Task: estimate the r²SCAN+rVV10 result for the (0001) surface plane of La$_5$Si$_3$ [P6$_3$/mcm].
Answer: surface energy per unit area 0.94 J/m2

Task: estimate the r2SCAN result for the (110) surface plane of L21 SnMnPd$_2$.
Answer: energy of hydrogen adsorption with the regularized-restored SCAN (r²SCAN) functional -0.37 eV, r2SCAN-calculated adsorption energy E$_{ads}$ for CO -0.931 eV and r²SCAN adsorption energy difference ΔE_H − ΔE_CO 0.56 eV

Task: estimate the r2SCAN result for Li9Ag4 [Fmm2].
Answer: D$_{calc}$ 3.73 g/cm³, E$_{hull}$ (compound itself excluded from the hull) 7 meV atom⁻¹, cohesive energy of the solid 2.10 eV/atom and DOS at E$_F$ 0.30 per eV per atom

Task: estimate the r2SCAN result for MnPdSb6 [C2/m].
Answer: crystal elongation from the Wulff construction 1.01, flatness of the Wulff construction 1.005, Wulff area fraction of the main facet family 14 %, average surface energy of the equilibrium crystal shape 0.58 J/m2, 5 nm particle formation energy -0.044 eV/atom and Wadell sphericity of the Wulff polyhedron 0.95

Q: What does r²SCAN+rVV10 give for ordered Hf$_{0.25}$Ti$_{0.75}$N [Cmmm] (remark: 100% if the elements aren't told apart)?
A: The Wulff area fraction of the main facet family is 67 %.

Task: estimate the r2SCAN result for the (107) surface plane of W$_3$V$_4$ [I4/mmm].
Answer: surface energy per unit area 3.03 J/m2

Q: What does HSE06 give for BaSb$_2$Se$_4$ [P2$_1$/c]?
A: The calculated direct band gap is 1.86 eV and the calculated E$_g$ (with SOC) is 1.57 eV.

Task: estimate the r2SCAN result for tetragonal LaVO4 [I41/amd] (no spin).
Answer: formation energy from the elements -3.29 eV/atom

Q: What does r²SCAN+rVV10 give for RuGd$_3$O$_7$ [Cmcm]?
A: The mean atomic volume is 12.9 Å³/atom.
As measured, RuGd3O7 (Cmcm) has a volume of 13.11 Å³/atom (diffraction).

Task: estimate the r2SCAN result for SnMg$_2$GeP$_4$ [I$\bar{4}$] (remark: no self-trapped carrier was found).
Answer: self-trapped hole (STH) binding energy 0.00 eV

Task: estimate the r²SCAN+rVV10 result for PdBi$_5$Ag$_{18}$Se$_{18}$ [P1].
Answer: shear elastic modulus 11 GPa and Young's modulus 30 GPa

Task: estimate the r²SCAN+rVV10 result for SiP [P6$_3$/mmc].
Answer: K$_0$ 42 GPa

Task: estimate the G0W0@r²SCAN result for Ba4Ta2O9 [P63/m].
Answer: quasi-particle gap from single-shot GW 6.20 eV

Task: estimate the r2SCAN result for VMn$_2$Ge [Fm$\bar{3}$m].
Answer: lowest formation energy of an A$_B$ + B$_A$ antisite defect pair 0.43 eV

Q: What does r2SCAN give for Pd3AuGa4 [R3]?
A: The D$_{calc}$ is 10.83 g/cm³, the E$_{hull}$ (compound itself excluded from the hull) is 17 meV atom⁻¹, the cohesive energy of the solid is 3.90 eV/atom and the DOS at E$_F$ is 0.17 per eV per atom.

Q: What does PBEsol give for coloradoite (HgTe)?
A: The formation energy from the elements is -0.14 eV/atom.
Experiment gives it a formation enthalpy of -32.2 kJ/mol (cubic, 298 K).

Q: What does G0W0@r²SCAN (with r²SCAN's spin-orbit coupling added) give for Bi2O2(TeO3) [Aem2]?
A: The calculated E$_g$^dir (G0W0+SOC) is 3.53 eV and the calculated difference between the direct and fundamental band gaps (G0W0+SOC) is 0.00 eV.

Task: estimate the r²SCAN+U+rVV10 result for CoAs2O6 [P-31m].
Answer: D$_{calc}$ 5.72 g/cm³ and E$_{hull}$ (compound itself excluded from the hull) -82 meV atom⁻¹

Q: What does PBEsol give for YGe$_2$ [Cmmm]?
A: The formation energy from the elements is -0.66 eV/atom.

Task: estimate the r²SCAN+rVV10 result for Li3LaAs2 [P-3m1].
Answer: magnetization M 0.00 μB/atom

Q: What does r²SCAN+rVV10 give for KRu2Sb2 [I4/mmm]?
A: The formation energy from the elements is -0.18 eV/atom.

Q: What does r2SCAN give for the (311) surface plane of L21 GaZrNi$_2$ (no spin)?
A: The surface energy per unit area is 1.98 J/m2.

Task: estimate the r2SCAN result for BiLi$_3$SiO$_5$ [Pna2$_1$].
Answer: D$_{calc}$ 4.84 g/cm³, E$_{hull}$ (compound itself excluded from the hull) 70 meV atom⁻¹ and cohesive energy of the solid 4.81 eV/atom

Task: estimate the r²SCAN+rVV10 result for ordered Mg$_{0.75}$Cd$_{0.25}$O [P$\bar{4}$3m].
Answer: K$_0$ 122 GPa